Calculated properties

When Ge3Si3N8 [Imm2] (-2.25% biaxial strain in the (001) plane) is calculated with DFT (PBEsol) (remark: doubtful), the elastic strain energy is 15.95 meV per atom. We ran DFT (PBEsol) on CoRhNiAl3 [P3m1, No. 156] and found that its ΔE_f is -0.75 eV atom⁻¹. We ran DFT (PBEsol) on CaBe2Ge2-type LaIr2Si2 (+2% uniaxial strain along [001]) and found that its ⟨ε_⊥⟩ is -0.630 %. When LaBO3 [Pnma, No. 62] is calculated with SevenNet-0 (machine-learned potential) (remark: without LO-TO splitting), the highest-frequency Γ mode without LO–TO splitting is 1319 cm^-1. When HfWO5 [Pm, No. 6] is calculated with r2SCAN meta-GGA, the theoretical bandgap is 0.98 eV. We ran r2SCAN meta-GGA on Fe3Pt4Ni5 [Pmmm, No. 47] (remark: doubtful: it includes the strain energy of another functional's geometry) and found that its ΔE_f is -0.24 eV atom⁻¹. When Ti2Ag [I4/mmm] (on the lattice of Zr2Ag) is calculated with r2SCAN meta-GGA (remark: doubtful), the density of states within about 0.2 eV of the Fermi energy is 0.606 states/eV per atom. We ran SevenNet-0+D3(BJ) (machine-learned potential) on BaSrZr2O6 [Amm2, No. 38] and found that its V/N is 14.9 Å3/atom. In experiments on Sc2Si2O7 (C2/m), the volume is 11.47 Å³/atom (diffraction). When thortveitite (Sc2Si2O7) [C2/m] is calculated with DFT (PBEsol), the V/N is 11.5 Å3/atom. We ran DFT-LDA on Co2Pt2PdNi [C2/m, No. 12] (at 6 GPa) and found that its theoretical bandgap is 0.00 eV. We ran DFT-LDA on cubic LaAlO3 (+0.75% biaxial strain in the (001) plane) and found that its lowest q = 0 optical phonon frequency ν_opt (minus sign if imaginary) is 152.0 cm^-1. We ran WC on TaRuCoAl [P4mm, No. 99] (+1.5% biaxial strain in the (001) plane, other dimensions held) and found that its density of states within about 0.2 eV of the Fermi energy is 0.535 states/eV per atom and its avg. Fermi velocity v_F is 3.228 10⁵ m/s.